DFT results

HfSi6 (space group Cmcm); r²SCAN; cell volume per atom 18.7 A^3/atom
La2Yb2Te5 (space group Cmcm); r2SCAN+rVV10; computed energy band gap 0.00 eV
Au4S (space group P-43m); r2SCAN+rVV10; formation enthalpy 0.04 eV/atom
Fe6Ca5O14 (space group Cmc21); r²SCAN; cell volume per atom 13.8 A^3/atom
(3 1 1) B1 AgBr surface; r²SCAN; γ_surf 0.22 J/m^2
GaSc4Fe6MnO18 (space group P21/c); r2SCAN+U+rVV10 (remark: the magnetic order is undecided); maximum local magnetic moment 3.81 μB; magnetization 0.00 T; E(lowest non-FM order) − E(FM) -193 meV per magnetic atom
VNbO5 (space group Pnma); HSE; computed energy band gap 3.89 eV
Fe2Co2Rh (space group R-3m); r²SCAN; cell volume per atom 12.1 A^3/atom
TaSnGaO6 (space group P42nm); r2SCAN+rVV10; calculated density 7.69 g/cm³; formation energy with respect to competing phases 34 meV per atom; E_coh per atom 6.00 eV/atom
(3 1 0) ZnCoMn2 surface (space group P42/mnm); r²SCAN; γ_surf 1.80 J/m^2
LaSmSiO5 (space group I4/mmm); r²SCAN; formation enthalpy -3.37 eV/atom
ThLaCaB3N6 (space group P-1); r2SCAN+rVV10; shear modulus μ 62 GPa; Young modulus 163 GPa
VAgK2S4 (space group Fddd); HSE; cell volume per atom 27.1 A^3/atom [measured: volume 26.18 Å³/atom (diffraction)]
BeMgO2 (space group R-3m); r²SCAN; calculated density 2.56 g/cm³; formation energy with respect to competing phases 352 meV per atom; E_coh per atom 5.42 eV/atom
CrBiBPTe6 (space group R3); r2SCAN+rVV10; cell volume per atom 29.0 A^3/atom
TiBe (space group Pm-3m); GGA-PBEsol; cell volume per atom 12.3 A^3/atom
PtCuSe2 (space group P-3m1); r2SCAN+rVV10; cell volume per atom 17.7 A^3/atom
GaLaTe3 (space group P-1); r2SCAN+rVV10; calculated density 5.62 g/cm³; formation energy with respect to competing phases 167 meV per atom; E_coh per atom 3.94 eV/atom [measured: GaLaTe3 (hexagonal): density 6.41 g/cm³ (X-ray density)]
Nb4As3 (space group Cmcm); r²SCAN; calculated density 8.08 g/cm³; formation energy with respect to competing phases 24 meV per atom; E_coh per atom 5.61 eV/atom; DOS at EF 0.50 per eV per atom
GeSeS (space group I41/acd); r2SCAN+rVV10; total magnetic moment per atom 0.00 μ_B/atom
Ni2P2O7 (space group C2/c); r2SCAN+U; total magnetic moment per atom 0.00 μ_B/atom
V2BaS5 (space group Pmmn); r2SCAN+rVV10; formation enthalpy -1.33 eV/atom
TiCo3S5 (space group Cm); r2SCAN+rVV10; maximum local magnetic moment 1.93 μB; magnetization 0.00 T; absolute DOS spin polarization at EF 0.00 %; E(lowest non-FM order) − E(FM) -136 meV per magnetic atom
RhSr2Se3F (space group P21/c); r²SCAN; calculated density 5.34 g/cm³; formation energy with respect to competing phases 74 meV per atom; E_coh per atom 4.54 eV/atom
Mn3Ta2Zr2 (space group P3m1); r²SCAN; shear modulus μ 75 GPa; Young modulus 186 GPa
(10-10) Fe12Mo2Ti3Y surface (space group P-62m); r²SCAN; γ_surf 2.21 J/m^2
AlMn3Ti2 (space group C2/m); r²SCAN (remark: the magnetic order is undecided); maximum local magnetic moment 2.83 μB; magnetization 0.17 T; absolute DOS spin polarization at EF 14 %
HgTeS3 (space group P21/c); HSE; computed energy band gap 2.60 eV
Ni3Fe2GeO8 (space group R-3m); r2SCAN+U; calculated density 5.68 g/cm³; formation energy with respect to competing phases 15 meV per atom
Nb3V2Ge (space group P1); r²SCAN; calculated density 7.86 g/cm³; formation energy with respect to competing phases 63 meV per atom; E_coh per atom 5.64 eV/atom; DOS at EF 0.78 per eV per atom
WReFe2Pt4 (space group P4/mmm); r²SCAN; formation enthalpy -0.14 eV/atom
Ga5Ca4As (space group Cm); r²SCAN; cell volume per atom 22.6 A^3/atom